HfSn4S6Se4 in P3m1, -1.5% biaxial strain in the (0001) plane / r²SCAN+D3(BJ) / lattice constant a 3.656 Å / lattice constant c 30.56 Å / density 5.451 g/cm³ / mean distance to the nearest neighbour 2.598 Å / shortest distance from Se to its first shell of neighbours 2.646 Å / longest distance from Se to its first shell of neighbours 2.662 Å
Ca2MgN2 in C2/m, -0.5% biaxial strain in the (001) plane / HSE / lattice constant a 11.42 Å / lattice constant b 4.791 Å / lattice constant c 7.411 Å / density 2.531 g/cm³ / mean distance to the nearest neighbour 2.165 Å / shortest distance from Ca to its first shell of neighbours 2.319 Å
wurtzite-kesterite Ag2ZnSiS4 / HSE / lattice constant a 6.442 Å / lattice constant b 6.603 Å / lattice constant c 10.21 Å / density 4.292 g/cm³ / mean distance to the nearest neighbour 2.264 Å / β of the conventional cell 128.8 °; vs measured: density 4.366 g/cm³ (monoclinic, calculated from X-ray cell)
SrPtGeSi2 in Fmm2 / r²SCAN / lattice constant a 6.187 Å / lattice constant b 6.179 Å / lattice constant c 10.07 Å / density 7.102 g/cm³ / mean distance to the nearest neighbour 2.609 Å / mean distance from Sr to its 17 nearest neighbours 3.352 Å
CuZnAs in P63mc / r²SCAN / lattice constant a 4.145 Å / lattice constant c 7.151 Å / density 6.364 g/cm³ / mean distance to the nearest neighbour 2.417 Å
Ba4N2HI in R-3m / r²SCAN / lattice constant a 4.116 Å / lattice constant c 45.65 Å / density 5.246 g/cm³ / mean distance to the nearest neighbour 2.931 Å
Y2AlN in C2/m / r²SCAN / lattice constant a 6.073 Å / lattice constant b 3.505 Å / lattice constant c 7.842 Å / density 4.505 g/cm³ / mean distance to the nearest neighbour 2.618 Å / mean distance from Al to its 12 nearest neighbours 3.334 Å
NbMoSeTe3 in P3m1, -3% biaxial strain in the (0001) plane / r²SCAN+rVV10 / lattice constant a 3.455 Å / lattice constant c 14.03 Å / density 7.446 g/cm³ / mean distance to the nearest neighbour 2.676 Å / shortest distance from Nb to its first shell of neighbours 2.575 Å / longest distance from Nb to its first shell of neighbours 2.790 Å
Rb2NaRhF6 in Fm-3m / HSE / lattice constant a 8.547 Å / density 4.371 g/cm³ / mean distance to the nearest neighbour 2.220 Å; vs measured: a = 8.492 Å (diffraction), density 4.42 g/cm³ (elpasolite, powder)
TaTe4 in P4/mcc, -0.8% uniaxial strain along [001] / r²SCAN / lattice constant a 6.623 Å / lattice constant c 6.860 Å / density 7.630 g/cm³ / mean distance to the nearest neighbour 2.888 Å / shortest distance from Ta to its first shell of neighbours 2.888 Å / longest distance from Ta to its first shell of neighbours 2.888 Å; vs measured: unstrained TaTe4 (P4/mcc): a = 6.515, c = 6.811 Å (X-ray diffraction)
Ti2CoAl in F-43m / GGA-PBEsol / lattice constant a 6.061 Å / density 5.419 g/cm³ / mean distance to the nearest neighbour 2.625 Å
AgAl7 in Cmmm / r²SCAN / lattice constant a 5.665 Å / lattice constant b 8.041 Å / lattice constant c 5.665 Å / density 3.819 g/cm³ / mean distance to the nearest neighbour 2.818 Å
Ta2WMo3 in Amm2 / r²SCAN / lattice constant a 3.192 Å / lattice constant b 4.580 Å / lattice constant c 13.44 Å / density 14.09 g/cm³ / mean distance to the nearest neighbour 2.719 Å
Ba2SrCl6 in P-62m / r²SCAN / lattice constant a 8.041 Å / lattice constant c 4.486 Å / density 3.801 g/cm³ / mean distance to the nearest neighbour 3.109 Å / shortest distance from Sr to its first shell of neighbours 3.002 Å / longest distance from Sr to its first shell of neighbours 3.269 Å
8H-SiC in P63mc, at 6 GPa / r²SCAN / lattice constant a 3.053 Å / lattice constant c 19.97 Å / density 3.304 g/cm³ / mean distance to the nearest neighbour 1.870 Å / shortest distance from Si to its first shell of neighbours 1.869 Å / longest distance from Si to its first shell of neighbours 1.877 Å; vs measured: SiC (8H1 (ccch stacking), P63mc) at ambient pressure: a = 3.079, c = 20.147 Å; SiC (alpha, P63mc) at ambient pressure: density 3.15 g/cm³ (single crystal)
HgSc2Se2Te2 in C2, +1.5% biaxial strain in the (001) plane / r²SCAN / lattice constant a 8.809 Å / lattice constant b 12.40 Å / lattice constant c 6.099 Å / density 4.872 g/cm³ / mean distance to the nearest neighbour 2.665 Å / shortest distance from Te to its first shell of neighbours 2.799 Å
TiCoSi in P-62m, +1.2% uniaxial strain along [11-20] / r²SCAN / lattice constant a 5.979 Å / lattice constant c 3.689 Å / density 5.842 g/cm³ / mean distance to the nearest neighbour 2.399 Å / shortest distance from Si to its first shell of neighbours 2.310 Å / longest distance from Si to its first shell of neighbours 2.609 Å
BaSeO3 in P21/m / r²SCAN / lattice constant a 4.709 Å / lattice constant b 5.660 Å / lattice constant c 6.864 Å / density 5.019 g/cm³ / mean distance to the nearest neighbour 1.917 Å / β of the conventional cell 107.1 °; vs measured: a = 4.677, b = 5.645, c = 6.851 Å (single crystal, single-crystal X-ray diffraction, on the paper's own axes)
θ-MnN, +1.5% uniaxial strain along [110] / r²SCAN / lattice constant a 2.990 Å / lattice constant c 4.135 Å / density 6.196 g/cm³ / mean distance to the nearest neighbour 2.068 Å / shortest distance from N to its first shell of neighbours 2.068 Å / longest distance from N to its first shell of neighbours 2.136 Å; vs measured: unstrained MnN (I4/mmm): a = 2.994, c = 4.175 Å (synchrotron powder X-ray diffraction)
In2Ga2AlSb5 in R3m / r²SCAN / lattice constant a 4.463 Å / lattice constant c 54.77 Å / density 5.299 g/cm³ / mean distance to the nearest neighbour 2.695 Å
thortveitite (Sc2Si2O7), -2.4% biaxial strain in the (001) plane / r²SCAN / lattice constant a 6.357 Å / lattice constant b 8.295 Å / lattice constant c 4.785 Å / density 3.472 g/cm³ / mean distance to the nearest neighbour 1.699 Å / shortest distance from O to its first shell of neighbours 1.601 Å; vs measured: Sc2Si2O7 (C2/m): a = 6.503, b = 8.498, c = 4.682 Å (structure refinement, on the paper's own axes); unstrained Sc2Si2O7 (thortveitite, C2/m): density 3.3 g/cm³
GeSiC in Imm2, -1.5% uniaxial strain along [100] / r²SCAN / lattice constant a 3.341 Å / lattice constant b 3.428 Å / lattice constant c 14.77 Å / density 4.426 g/cm³ / mean distance to the nearest neighbour 2.037 Å / shortest distance from C to its first shell of neighbours 1.960 Å
Hf2Ti3NbN6 in P-3m1 / r²SCAN / lattice constant a 3.096 Å / lattice constant c 15.09 Å / density 8.980 g/cm³ / mean distance to the nearest neighbour 2.166 Å
Hf2TiPt9 in P-3m1, -0.75% biaxial strain in the (0001) plane / r²SCAN / lattice constant a 5.588 Å / lattice constant c 6.925 Å / density 19.16 g/cm³ / mean distance to the nearest neighbour 2.783 Å / shortest distance from Hf to its first shell of neighbours 2.794 Å / longest distance from Hf to its first shell of neighbours 2.831 Å
chalcopyrite ZnSiP2 in I-42d, +1% biaxial strain in the (001) plane / r²SCAN / lattice constant a 5.427 Å / lattice constant c 10.36 Å / density 3.384 g/cm³ / mean distance to the nearest neighbour 2.287 Å / shortest distance from Zn to its first shell of neighbours 2.374 Å / longest distance from Zn to its first shell of neighbours 2.374 Å; vs measured: unstrained ZnSiP2 (I-42d): density 3.39 g/cm³ (X-ray); unstrained ZnSiP2 (chalcopyrite, I-42d): a = 5.4, c = 10.441 Å (298 K)
CoNi3 in R-3m, +0.8% biaxial strain in the (0001) plane / r²SCAN / lattice constant a 2.473 Å / lattice constant c 24.17 Å / density 9.147 g/cm³ / mean distance to the nearest neighbour 2.467 Å / shortest distance from Co to its first shell of neighbours 2.464 Å / longest distance from Co to its first shell of neighbours 2.473 Å
B20 PtAl in P213, +2.4% uniaxial strain along [111] / r²SCAN / lattice constant a 4.894 Å / density 12.60 g/cm³ / mean distance to the nearest neighbour 2.597 Å / shortest distance from Pt to its first shell of neighbours 2.593 Å / longest distance from Pt to its first shell of neighbours 2.685 Å / mean transverse strain -0.746 %; vs measured: unstrained PtAl (FeSi type, P213): a = 4.866 Å; unstrained PtAl (P213): density 12.8 g/cm³ (X-ray)
InGa2Al3Sb6 in P3m1, +1% biaxial strain in the (11-20) plane / r²SCAN / lattice constant a 4.429 Å / lattice constant c 21.79 Å / density 4.819 g/cm³ / mean distance to the nearest neighbour 2.692 Å / shortest distance from Ga to its first shell of neighbours 2.677 Å / longest distance from Ga to its first shell of neighbours 2.706 Å
SiP in C2/m, +1.5% uniaxial strain along [010] / r²SCAN+D3(BJ) / lattice constant a 15.57 Å / lattice constant b 3.571 Å / lattice constant c 9.283 Å / density 2.386 g/cm³ / mean distance to the nearest neighbour 2.264 Å / shortest distance from P to its first shell of neighbours 2.253 Å; vs measured: unstrained SiP (Cmc21): density 2.4 g/cm³ (powder)
MgGaAlSeS2Te in P1, +0.8% biaxial strain in the (001) plane / r²SCAN / lattice constant a 5.720 Å / lattice constant b 5.977 Å / lattice constant c 6.555 Å / density 3.613 g/cm³ / mean distance to the nearest neighbour 2.370 Å / shortest distance from S to its first shell of neighbours 2.267 Å
Au2Ag8InSb in C2/m, at 5 GPa / r²SCAN / lattice constant a 8.207 Å / lattice constant b 8.146 Å / lattice constant c 6.609 Å / density 11.79 g/cm³ / mean distance to the nearest neighbour 2.868 Å / shortest distance from Au to its first shell of neighbours 2.891 Å
GaAl5P5As in Cm, -1% biaxial strain in the (001) plane / r²SCAN / lattice constant a 16.79 Å / lattice constant b 3.858 Å / lattice constant c 7.836 Å / density 2.920 g/cm³ / mean distance to the nearest neighbour 2.365 Å / shortest distance from As to its first shell of neighbours 2.409 Å